Compound, Symmetry, System, Functional, Remark, Result, experiment
L12 PdCu3, -, "ε_[111] = -1%, uniaxial", vdW-DF2, -, cell volume per atom 14.2 A^3/atom, unstrained PdCu3 (Pm-3m): volume = 12.56 Å³/atom (diffraction)
cubic RuZn7, Fm-3m, "ε_[001] = -2%, uniaxial", PBEsol, -, density of states within about 0.2 eV of the Fermi energy 0.476 states/eV per atom; longitudinal stress in uniaxial tension (+) or compression (−) -1.849 GPa, -
tetragonal Nb2FeNi9, P4/mmm, -, PBEsol, -, cell volume per atom 11.5 A^3/atom, -
orthorhombic LiCoCl3, Cmc21, magnetic ordering: ferromagnetic, rev-vdW-DF2, -, magnetic moment per atom 0.60 Bohr magnetons per atom, -
CeCo2Ga2, I4/mmm, -, r²SCAN, doubtful, cell volume per atom 16.4 A^3/atom, -
tetragonal CsReO4, I41/amd, -, PBEsol, -, total (electronic + ionic) dielectric constant 6.6, -
AgHSe, Cc, -, RPA@r2SCAN, doubtful: it includes the strain energy of another functional's geometry, ΔHf -0.03 eV atom⁻¹, -
cubic InAuSb, F-43m, in the InNiSb lattice, SevenNet-0 (machine-learned potential), -, c11 182.5 GPa; c12 164.6 GPa; c44 -7.68 GPa, -